Computed values

tetragonal AgZn (space group P4/nmm); WC; electronic density of states near the Fermi level (within about 0.2 eV) 0.257 states/eV per atom
orthorhombic InCuSSe (space group I2<sub>1</sub>2<sub>1</sub>2<sub>1</sub>), ε_[001] = -0.75%, uniaxial; r²SCAN+SOC; theoretical band-gap energy 0.19 eV; vs lab value: unstrained InCuSSe (alloy, I-42d): band gap 1.2 eV
monoclinic Cd<sub>2</sub>Ge<sub>2</sub>AsP<sub>3</sub> (space group C2), ε_[100] = -2%, uniaxial; vdW-DF-cx; E(ε) − E(0) 1.954 meV atom⁻¹; σ (uniaxial, tension positive) -1.336 GPa
tetragonal MgSrO<sub>2</sub> (space group I4<sub>1</sub>/amd); r²SCAN+D3(BJ); ΔH<sub>f</sub> -2.81 eV/atom
MgAg2SnSe4 (space group I-4); PET-OMat-S (machine-learned potential); volume 28.2 A^3/atom
zinc-blende copper monoxide, +2.4% strain along [110], no Poisson relaxation; LDA; electronic density of states near the Fermi level (within about 0.2 eV) 1.142 states/eV per atom; mean carrier speed at the Fermi energy 2.859 10⁵ m/s; E(ε) − E(0) 3.835 meV atom⁻¹; σ (uniaxial, tension positive) 5.205 GPa
tetragonal AlW (space group P4/nmm), using the WSi cell parameters; PBEsol+SOC; theoretical band-gap energy 0.00 eV
TaCr2 (space group Fd-3m), +2.25% biaxial strain in the (111) plane; PET-OMat-S (machine-learned potential) (remark: without LO-TO splitting); ω<sub>max</sub>(Γ) 386 cm^-1
rhombohedral Mn<sub>3</sub>Mo<sub>2</sub>Si (space group R-3m); r²SCAN; ΔH<sub>f</sub> -0.15 eV/atom
antiperovskite Mn3AgN (space group Pm-3m); PBEsol+DMFT (remark: not the ground state); maximum long-time d-shell magnetic moment in the paramagnetic phase 3.511 Bohr magnetons; highest instantaneous on-site magnetic moment of the d electrons 3.678 Bohr magnetons
VW (space group Fd-3m), -0.75% biaxial strain in the (111) plane; r²SCAN+SOC; electronic density of states near the Fermi level (within about 0.2 eV) 0.907 states/eV per atom; mean carrier speed at the Fermi energy 4.964 10⁵ m/s; E(ε) − E(0) 1.362 meV atom⁻¹; avg. in-plane stress (+ = tension) -1.987 GPa
tetragonal RuV<sub>2</sub> (space group I4/mmm); PET-OMAD-S (machine-learned potential); volume 13.0 A^3/atom
LiBaSrO6I (space group R3); PBEsol (remark: doubtful: the cell is unstable against strain in DFT); elastic modulus C<sub>11</sub> 69.62 GPa; elastic modulus C<sub>12</sub> 126.6 GPa; elastic modulus C<sub>13</sub> 46.54 GPa; elastic modulus C<sub>33</sub> 179.0 GPa; elastic modulus C<sub>44</sub> 35.24 GPa
WAlO4 (space group C2/m), -1% biaxial strain in the (001) plane; PET-OMAD-S+D3(BJ) (machine-learned potential); lowest q = 0 optical phonon frequency ν<sub>opt</sub> (minus sign if imaginary) 163.8 cm^-1
monoclinic calcium pyrotantalate (space group C2/m); GW (G0W0@HSE06); theoretical band-gap energy 7.10 eV
zinc-blende lanthanum mononitride; r²SCAN-L; volume 22.0 A^3/atom; vs lab value: LaN (Fm-3m): volume 18.50 Å³/atom (diffraction)